First-principles data

1. orthorhombic tin selenide (Pnma, orthorhombic): optB86b-vdW magnetic moment per atom 0.00 μB/atom
2. lithium niobite (LiNbO2): r2SCAN elongation of the Wulff shape 1, ECS flatness 1.48, Wulff area fraction of the main facet family 40 %, area-averaged γ of the equilibrium crystal shape (ECS) 1.61 J m-2, energy of formation of a 5 nm nanocrystal -2.486 eV per atom, Wulff shape sphericity Ψ 0.87
3. rhombohedral PaSc3Ru3 (R3m, rhombohedral): r2SCAN volume 19.1 Å³/atom
4. trigonal LiPdBi2 (P-3m1, trigonal): r2SCAN+rVV10 modulus of rigidity (G) 17 GPa, tensile modulus 47 GPa
5. β-lithium metatitanate (C2/c, monoclinic): HSE06 E_f -2.75 eV per atom [lab value: formation enthalpy -1671 kJ/mol (298.15 K, National Bureau of Standards selected value)]
6. orthorhombic TaNiB (Cmcm, orthorhombic): r2SCAN volume 11.0 Å³/atom
7. tetragonal Ti5CoSb2 (I4/mcm, tetragonal): r2SCAN E_f -0.47 eV per atom
8. orthorhombic Zr3O3N2 (Cmcm, orthorhombic), Ni_Zr: the study of a defect (r2SCAN, against HSE06's band edges) defect formation energy at mid-gap under the most favorable growth conditions 4.88 eV